{"compound": "Ba₂CoWO₆", "space_group": "Fm3̄m", "system": "ε_biax = +1.5% in the (001) plane", "experiment": "unstrained Ba2CoWO6 (Fm-3m): saturation moment per atom = 0.21 μB (in a saturating field, 1.6 K, pulsed-field magnetization)", "method": "DFT-PBE", "magnetic moment per atom [μB/atom]": 0.30}
{"compound": "TiBiRu2O6", "space_group": "R3", "method": "DFT-r2SCAN", "magnetic moment per atom [μB/atom]": 0.10}
{"compound": "PbCrO3", "space_group": "Pm-3m", "system": "on the lattice of PbVO3", "method": "DFT-r2SCAN", "magnetic moment per atom [μB/atom]": 0.40}
{"compound": "Cu2Sc3GaO8", "space_group": "R-3m", "system": "-3% biaxial strain in the (11-20) plane", "method": "DFT-r2SCAN", "magnetic moment per atom [μB/atom]": 0.14}
{"compound": "NaCoZr₂Cl₁₁", "space_group": "C2/m", "method": "SCAN", "magnetic moment per atom [μB/atom]": 0.20}
{"compound": "CdPb₂CuO₄", "space_group": "Pmm2", "system": "pressurized to 6 GPa", "method": "PBE+D3(BJ)", "magnetic moment per atom [μB/atom]": 0.10}
{"compound": "RuV₂NbO₈", "space_group": "Cmmm", "method": "revPBE", "magnetic moment per atom [μB/atom]": 0.08}
{"compound": "manganese bromide", "space_group": "P3̄m1", "system": "at the lattice parameters of CoBr₂", "method": "rev-vdW-DF2", "magnetic moment per atom [μB/atom]": 1.67}